First-principles data

* Al$_4$TiC$_4$ (P$\bar{3}$m1, #164): SevenNet-l3i5 (machine-learned potential) (remark: without LO-TO splitting) highest Γ-point phonon frequency 826 cm^-1
* Nd$_2$CuO$_4$ (I4/mmm, #139), uniaxial strain ε = -1.5% along [001]: LDA volume 12.2 Å³ per atom; vs expt.: unstrained Nd2CuO4 (I4/mmm): volume 13.57 Å³/atom (293 K, diffraction)
* wurtzite BP (P63mc): MACE-MPA-0 (machine-learned potential) Hill shear modulus 101.7 GPa, Young's modulus (Voigt–Reuss–Hill average) 247.4 GPa, elastic modulus C$_{11}$ 298.3 GPa, elastic modulus C$_{12}$ 93.77 GPa, elastic modulus C$_{13}$ 42.83 GPa, elastic modulus C$_{33}$ 354.8 GPa; vs expt.: BP (F-43m): shear modulus 136 GPa, Young's modulus 324 GPa
* Cr$_2$CoGa (Fm$\bar{3}$m, #225): PBE a 5.910 angstrom, theoretical density 7.487 g/cm³, average distance from each atom to its closest neighbor 2.559 angstrom
* Cd2ZnBr6 (P-3m1): PBE+D3(BJ) electron band mass 0.27 m0
* HfSSe (P3m1, #156), biaxial ε$_∥$ = -3.6%, (0001) plane: rev-vdW-DF2 (remark: without LO-TO splitting) highest Γ-point phonon frequency 318 cm^-1
* In$_2$B$_3$P$_5$ (Imm2, #44): PBE+D3 E$_{form}$ -0.09 eV per atom
* Sc$_2$AuCdGe$_2$ (Pmm2, #25): PBE calculated electronic band gap 0.00 eV
* Cu3Ti-type Cu$_3$Sn: r2SCAN+D3(BJ) calculated electronic band gap 0.00 eV; vs expt.: Cu3Sn (phase not stated): band gap 0 eV (a metal, no gap)
* GaBP$_2$ (R3m, #160): PET-MAD-S 1.6 (machine-learned potential) lowest zone-center optical phonon frequency (negative if imaginary) 134.4 cm^-1
* Ta$_4$Co$_6$RhCu (Cm, #8), under 3 GPa: SevenNet-l3i5 (machine-learned potential) volume 13.0 Å³ per atom
* ZrPtNi$_2$Si$_4$ (Pm, #6): r²SCAN average DOS within approximately ±0.2 eV of the Fermi level 0.372 states/eV per atom
* NbN (I41md): LDA volume 10.4 Å³ per atom; vs expt.: NbN (Fm-3m): volume 10.52 Å³/atom (diffraction)
* ordered Si$_{0.5}$Ge$_{0.25}$Sn$_{0.25}$ (P$\bar{4}$m2, #115), biaxial ε$_∥$ = +1%, (110) plane: PBEsol lowest zone-center optical phonon frequency (negative if imaginary) 71.59 cm^-1
* VSeTe, nanosheet, using the MoSeTe cell parameters: PBEsol (remark: doubtful) electron work function 4.86 eV
* CuNi$_2$O$_4$ (Fd$\bar{3}$m, #227): LDA net magnetization 0.00 μB/atom
* BaCl2 (Pnma), -1.5% biaxial strain in the (100) plane: PBEsol volume 27.8 Å³ per atom; vs expt.: unstrained BaCl2 (Pnma): volume 29.24 Å³/atom (diffraction)
* CoI$_2$, nanosheet: rSCAN (remark: doubtful) conduction band minimum below the vacuum level 5.00 eV
* AgAu$_4$Pd (P$\bar{6}$m2, #187), under 6 GPa: PET-MAD-S 1.6 (machine-learned potential) volume 16.8 Å³ per atom
* Sb2O5 (P21/c), -0.8% biaxial strain in the (100) plane: PBEsol strain-induced change in total energy 1.340 meV per atom, average in-plane stress (σ$_{xx}$ + σ$_{yy}$)/2 (tensile > 0) -2.358 GPa
* Sc$_3$Ga$_2$Al$_3$N$_8$ (Cm, #8): r²SCAN average of the 6 shortest interatomic distances from the Ga site 2.142 angstrom
* FeNi (Pm$\bar{3}$m, #221): PBE theoretical density 8.202 g/cm³, average distance from each atom to its closest neighbor 2.470 angstrom, a 2.852 angstrom, average of the 8 shortest interatomic distances from the Ni site 2.470 angstrom; vs expt.: FeNi (tetrataenite, P4/mmm): density 8.275 g/cm³ (calculated from cell)
* CoNiSb6 (C2/m), +2% biaxial strain in the (001) plane: PET-OMat-S (machine-learned potential) strain-induced change in total energy 8.583 meV per atom, average in-plane stress (σ$_{xx}$ + σ$_{yy}$)/2 (tensile > 0) 2.766 GPa
* AlBiO$_3$ (R$\bar{3}$, #148): PBE+D3(BJ) E$_{form}$ -2.11 eV per atom
* SmBCO (samarium barium copper oxide), -1% biaxial strain in the (001) plane: PBEsol volume 12.9 Å³ per atom; vs expt.: unstrained Ba2SmCu3O7 (Pmmm): volume 13.57 Å³/atom (diffraction)
* Hf2CN (R-3m), +3% uniaxial strain along [0001], other dimensions held: LDA average DOS within approximately ±0.2 eV of the Fermi level 0.235 states/eV per atom, mean magnitude of the group velocity on the Fermi surface 8.807 10⁵ m/s, strain-induced change in total energy 15.76 meV per atom, axial stress under uniaxial loading (tensile positive) 14.83 GPa
* V$_3$GeSe$_8$, nanosheet: revPBE net magnetization 0.07 μB/atom
* ZrTiSi2 (Pmc21): PET-OMat-S (machine-learned potential) volume 16.5 Å³ per atom
* Fe$_2$CoNiB$_4$ (Pm, #6), biaxial ε$_∥$ = -1%, (001) plane: vdW-DF net magnetization 0.19 μB/atom
* La$_6$ZnInC$_2$ (P4/mmm, #123), using the La$_6$CdInC$_2$ cell parameters: PBEsol average distance from each atom to its closest neighbor 2.792 angstrom, average of the 12 shortest interatomic distances from the Zn site 3.636 angstrom
* RuCoInAl (P4mm, #99): TPSS average DOS within approximately ±0.2 eV of the Fermi level 0.670 states/eV per atom, mean magnitude of the group velocity on the Fermi surface 3.214 10⁵ m/s
* SnPbSi6 (R3m): PBE (remark: without LO-TO splitting) highest Γ-point phonon frequency 425 cm^-1